First-principles data

BaSnO2 [P4mm]
functional: PET-OMat-S (machine-learned potential)
shear modulus (VRH average): 27.85 GPa
Hill-averaged Young's modulus: 69.30 GPa
c11: 88.96 GPa
c12: 63.79 GPa
c13: 22.23 GPa
c33: 50.52 GPa

zinc blende AlN
functional: AM05
shear modulus (VRH average): 119.5 GPa
Hill-averaged Young's modulus: 299.1 GPa
energy relative to wurtzite: 22.76 meV/atom
ν_VRH: 0.252
Vickers hardness (empirical model): 18.04 GPa
experiment: AlN (P63mc): shear modulus = 130 GPa (polycrystal, ultrasonic), Poisson's ratio = 0.25 (ceramic, 298 K), Knoop hardness = 1200 kgf/mm² (ceramic, 100 g load); AlN (hexagonal, P63mc): Young's modulus = 345 GPa

Ni3WO6 [R3]
functional: PET-OMat-S (machine-learned potential)
shear modulus (VRH average): 76.67 GPa
Hill-averaged Young's modulus: 198.7 GPa
c11: 275.3 GPa
c12: 115.8 GPa
c13: 108.4 GPa
c33: 246.7 GPa

TaAs [#109]
functional: DFT-PBE
shear modulus (VRH average): 88.69 GPa
Hill-averaged Young's modulus: 227.7 GPa
c11: 286.7 GPa
c12: 150.6 GPa
c13: 119.8 GPa
c33: 239.7 GPa